Simulation summary

With B1WC, we obtain for Mg3ZnS4 (space group P-43m) a computed smallest direct gap of 3.938 eV.
Calculations on Ta3N5 (space group Cmcm) (+4.5% shear strain between [001] and [010]) with GLLB-SC yield a computed smallest direct gap of 2.795 eV.
As measured, unstrained Sb2S3 (Pnma) has a smallest direct gap of 1.72 eV (single crystal, direct, optical absorption). With HSE06+D3, we obtain for stibnite antimony(III) sulfide (sheared by +0.75% between the [001] and [010] axes) a computed smallest direct gap of 2.000 eV, a strain-induced change in total energy of 0.135 meV per atom and a shear component of the stress tensor of 0.217 GPa.
Calculations on Al1 As1 Ga1 P1 (space group #25) ((001) biaxial strain, ε_∥ = -3%, ε_⊥ = 0) with sX-LDA yield a computed smallest direct gap of 1.767 eV.
With HSE06 hybrid DFT, we obtain for HfTiMo2O10 (space group P-1) a computed smallest direct gap of 3.919 eV and a hole conductivity effective mass (directional harmonic mean) of 0.646 mₑ.
Calculations on ytterbium dichloride (space group #58) (in the YbBr2 lattice) with r2SCAN meta-GGA (remark: 4f levels left out) yield a computed smallest direct gap of 5.646 eV.
With r2SCAN meta-GGA, we obtain for a sheet of Ge2SeTe (remark: doubtful: it relaxed to a cell whose proportions differ from the given one's by over 8%) a computed smallest direct gap of 1.133 eV.
Calculations on sodium trichloride (space group #166) (under uniaxial strain of +0.5% in the [1-100] direction) with HSE06 hybrid DFT yield a computed smallest direct gap of 3.952 eV.
With evGW@r2SCAN, we obtain for Ag3 F7 Ge1 (space group #160) (under uniaxial strain of -1.5% in the [11-20] direction) a computed smallest direct gap of 4.402 eV.
With WC, we obtain for SbIn3S4Te2 (space group Cm) a computed smallest direct gap of 1.547 eV.
In experiments on C16H8Br2N2O2 (P21/c), the optical gap is 1.71 eV (film, 20 nm, UV-vis absorption). With TASK, we obtain for C16H8Br2N2O2 (space group #14) a computed smallest direct gap of 1.239 eV.
With AM05, we obtain for Ag1 C2 K1 N2 (space group #166) (under uniaxial strain of -1% in the [1-100] direction) a computed smallest direct gap of 3.638 eV.
With rev-vdW-DF2, we obtain for GaBN2 (space group P-6m2) (at 1 GPa) a computed smallest direct gap of 1.800 eV.
Calculations on carbon diselenide (space group #62) with r2SCAN+D4+SOC yield a computed smallest direct gap of 2.765 eV.
Calculations on C5 Fe1 O5 (space group #15) (at a pressure of 6 GPa) with optB86b-vdW yield a computed smallest direct gap of 3.456 eV.
Calculations on orthorhombic KCNS (under uniaxial strain of +1% in the [100] direction) with HSE06@PBE yield a computed smallest direct gap of 5.250 eV.
Calculations on BaCuBiS3 (space group P21/m) with SCAN yield a computed smallest direct gap of 1.071 eV.
With mBJ, we obtain for Al1 As1 Au2 Se4 (space group #82) a computed smallest direct gap of 1.222 eV.
Calculations on Cs1 H5 K1 P1 (space group #8) with DD-RSH-CAM yield a computed smallest direct gap of 4.676 eV.
With r2SCAN-L, we obtain for Sn3TeSe5 (space group R3) a computed smallest direct gap of 0.741 eV.
With HSEsol+SOC, we obtain for C4H4AlI3N2 (space group #2) (in the C4H4GaI3N2 lattice) a computed smallest direct gap of 3.015 eV.
Calculations on Mg4 Pb2 S1 Se5 (space group #156) (in the Pb2Cd4SSe5 lattice) with B3PW91 yield a computed smallest direct gap of 2.378 eV.
With HSE06 hybrid DFT, we obtain for BePb3Te3S (space group R3m) a computed smallest direct gap of 1.472 eV and a hole conductivity effective mass (directional harmonic mean) of 0.359 mₑ.
With B3LYP, we obtain for As1 F5 Fr2 O1 (space group #107) (at a pressure of 1.5 GPa) a computed smallest direct gap of 5.487 eV.
Calculations on Br2 Ge1 I1 (space group #12) (at a pressure of 1 GPa) with DD-r2SCANH yield a computed smallest direct gap of 4.229 eV.
With HSE06 hybrid DFT, we obtain for Cu6 F8 Sr1 (space group #148) (ε_biax = +1.5% in the (0001) plane) a computed smallest direct gap of 1.986 eV.
Calculations on Mg5SeTe4 (space group I-4) with HSE06@PBE yield a computed smallest direct gap of 3.179 eV.
Calculations on Cd6 S2 Se3 Te1 (space group #8) (ε_biax = +1.6% in the (001) plane) with GW (G₀W₀@r2SCAN) yield a computed smallest direct gap of 1.316 eV.
Calculations on Sn4GeS4Se6 (space group P3m1) with HSE06+D3 yield a computed smallest direct gap of 1.131 eV.
When AgGaTe2 (chalcopyrite, I-42d) at ambient pressure is measured, the band gap is 1.32 eV (300 K). Calculations on AgGaTe2 (space group I-42d) (at 1 GPa) with DFT (PBEsol) yield a computed smallest direct gap of 0.338 eV.
Calculations on AuScSe2 (space group P3m1) (on the lattice of AgScSe2) with HSE06 hybrid DFT yield a computed smallest direct gap of 1.615 eV and a hole conductivity effective mass (directional harmonic mean) of 0.323 mₑ.
Calculations on LiCaBN2 (space group I-4m2) with DFT (PBEsol) yield a computed smallest direct gap of 2.720 eV.